First-principles data

According to DFT-LDA, orthorhombic InGaAsSb [Pmm2, No. 25] (ε_[100] = +1.2%, uniaxial) has a volume of 28.2 Å³/atom. According to PET-OMAD-S (machine-learned potential), hcp rhenium (pressure: 15 GPa) has a volume of 13.9 Å³/atom. Measurements on Re (P63/mmc) at ambient pressure find a volume of 14.71 Å³/atom (diffraction). According to GGA-PBEsol, tetragonal CdZnSe2 [P-4m2, No. 115] has a volume of 25.0 Å³/atom. According to r²SCAN, CsCl-type LuHg has a volume of 23.8 Å³/atom. In the lab, it shows a volume of 23.46 Å³/atom (diffraction). At the rev-vdW-DF2 level, CdI2-type iron(II) bromide [P-3m1, No. 164] shows a volume of 24.0 Å³/atom. Experimentally, it has a volume of 25.63 Å³/atom (293 K, diffraction). According to PET-OMAD-S (machine-learned potential), layered perovskite LiLaTiO4 (-2.25% (001) biaxial strain) (remark: doubtful: it relaxed to a cell whose proportions differ from the given one's by over 8%) has a volume of 11.6 Å³/atom. In experiments on unstrained LiLaTiO4 (P4/nmm), the volume is 12.28 Å³/atom (diffraction). At the SevenNet-0 (machine-learned potential) level, trigonal Li2PtC2 [P-3m1, No. 164] (ε_[11-20] = +0.5%, uniaxial) shows a volume of 14.3 Å³/atom. According to PET-OMat-S (machine-learned potential), trigonal InGaAlSb3 [P3m1, No. 156] has a volume of 32.2 Å³/atom. According to r²SCAN, tetragonal Cs2AuPBr6 [P4/mmm, No. 123] has a volume of 31.9 Å³/atom. At the PET-OMat-S (machine-learned potential) level, rhombohedral PbHgS2 [R3m, No. 160] shows a volume of 31.4 Å³/atom. According to MACE-MPA-0 (machine-learned potential), monoclinic FeCo2Ni [C2/m, No. 12] has a volume of 11.3 Å³/atom. According to GGA-PBEsol, LaInO3 [Pm-3m] has a volume of 14.0 Å³/atom. Experiment gives LaInO3 (Pnma) a volume of 13.97 Å³/atom (295 K, diffraction). At the GGA-PBEsol level, CuPt-ordered Ga2AsSb [R3m, No. 160] (pressure: 6 GPa) shows a volume of 23.5 Å³/atom. According to PET-OMat-S (machine-learned potential), shandite-type Ni3Sn2S2 [R-3m, No. 166] (+1% (10-10) biaxial strain) has a volume of 16.8 Å³/atom. In the lab, unstrained Ni3Sn2S2 (R-3m) shows a volume of 16.19 Å³/atom (diffraction). According to PET-OMat-S (machine-learned potential), monoclinic TiNb5C5 [Cm, No. 8] has a volume of 12.2 Å³/atom. According to PET-OMat-S (machine-learned potential), layered LiCrO2 [R-3m] (remark: not the ground state) has a volume of 9.2 Å³/atom. In the lab, it shows a volume of 8.76 Å³/atom (diffraction). At the DFT-LDA level, Ga2NP [P-3m1] shows a volume of 16.7 Å³/atom. At the GGA-PBEsol level, trigonal MgHgAsBr [P3m1, No. 156] shows a volume of 30.1 Å³/atom. At the GGA-PBE level, rhombohedral TaSi4C5 [R3m, No. 160] shows a volume of 11.3 Å³/atom. At the MACE-MPA-0+D3(BJ) (machine-learned potential) level, K2MnS2 [Ibam] (-1.6% uniaxial strain along [100]) shows a volume of 26.7 Å³/atom. In experiments on unstrained K2MnS2 (Ibam), the volume is 27.06 Å³/atom (diffraction). At the rigid-ion Morse (force field) level, rhombohedral Li2MgSi2O6 [R-3, No. 148] (pressure: 6 GPa) shows a volume of 8.9 Å³/atom. At the GGA-PBEsol level, rhombohedral Al2PAs [R3m, No. 160] (-3.6% (11-20) biaxial strain) shows a volume of 20.7 Å³/atom. According to PET-OMat-S (machine-learned potential), orthorhombic MnCoPdNi [Pmmm, No. 47] has a volume of 12.5 Å³/atom. At the GGA-PBEsol level, hexagonal LiNi6In3Sb3 [P-6m2, No. 187] shows a volume of 15.9 Å³/atom. At the PET-OMAD-S (machine-learned potential) level, tetragonal InGa2B2P5 [I-4m2, No. 119] (-0.5% (001) biaxial strain) shows a volume of 17.0 Å³/atom. At the vdW-DF-C09 level, cubic perovskite strontium zirconate shows a volume of 14.2 Å³/atom. As measured, SrZrO3 (Pnma) has a volume of 13.79 Å³/atom (diffraction). According to rev-vdW-DF2, ReSnS2Se2 [P3m1] has a volume of 21.8 Å³/atom. According to rigid-ion Morse (force field), Ca2TiZrO6 [P4/mmm] (at 2 GPa) has a volume of 12.6 Å³/atom. According to GGA-PBEsol, AuCu3Sn4 [C2/m] has a volume of 19.3 Å³/atom. According to GGA-PBEsol, tetragonal silicon disulfide (+1.5% (001) biaxial strain) has a volume of 21.9 Å³/atom. In experiments on unstrained SiS2 (I-42d), the volume is 21.34 Å³/atom (diffraction). At the PBE+D3(BJ) level, Sb2Te3 [R-3m] (-3% biaxial strain in the (0001) plane) shows a volume of 30.5 Å³/atom. When unstrained Sb2Te3 (R-3m) is measured, the volume is 31.24 Å³/atom (diffraction). At the r²SCAN level, Cd3SeTe2 [P3m1] shows a volume of 33.1 Å³/atom.